Simulation summary

crystal	symmetry	system	theory	remark	result	lab value
RhCd2	No. 123	-	r2SCAN meta-GGA	-	ΔH_f -0.19 eV per atom	-
ordered Sc0.5In0.25Ga0.25N	No. 65	(100) biaxial strain, ε = +1.2%	r2SCAN meta-GGA	-	distance from scandium to the furthest atom in its first coordination sphere 2.303 Å; (100) out-of-plane strain -0.525 %	-
Ba2LaRuO6	No. 148	uniaxial strain ∥ [11-20]: +2%, transverse dimensions constant	HSE06 hybrid DFT	not the ground state; without LO-TO splitting	highest optical phonon frequency at Γ 740 1/cm	-
beta-GaSe	P63/mmc	at 1 GPa	rev-vdW-DF2	-	lowest zone-center optical phonon frequency (negative if imaginary) 25.24 1/cm; average κ_L at 300 K 13.66 W/m-K; lattice thermal conductivity perpendicular to the c axis at 300 K 19.08 W/m-K; lattice thermal conductivity in the c direction at 300 K 2.834 W/m-K; lattice thermal conductivity (κ_xx + κ_yy + κ_zz)/3 at 300 K with one isotope per element 14.30 W/m-K	GaSe (P-6m2) at ambient pressure: thermal conductivity = 16.2 W/(m K) (single crystal, in the basal plane, 300 K, read from curves of Guseinov & Rasulov 1966), thermal conductivity = 2 W/(m K) (single crystal, along c, 300 K, read from curves of Guseinov & Rasulov 1966); GaSe (phase not stated) at ambient pressure: thermal conductivity = 9 W/(m K) (in the basal plane)
ZrGeO4	No. 65	(010) biaxial strain, ε = -2.25%	rigid-ion Morse (force field)	-	E_strained − E_unstrained 28.22 meV atom⁻¹; avg. in-plane stress (+ = tension) -19.17 GPa	-
ordered Cd0.8Hg0.2S0.6Te0.4	No. 160	-	Stillinger-Weber (force field)	-	bulk elastic modulus 52 GPa	-
HgSb2S4	C2/m	-	HSE06 hybrid DFT	-	crystal density 5.104 g/cm^3; average nearest-neighbor distance 2.402 Å; lattice parameter a 14.85 Å; unit cell dimension b 3.961 Å; lattice parameter c 14.25 Å; angle between the a and c axes of the conventional cell 117.3 °	-
Sc2SnP	No. 63	-	DFT (PBEsol)	-	average volume per atom 20.8 Å³/atom	-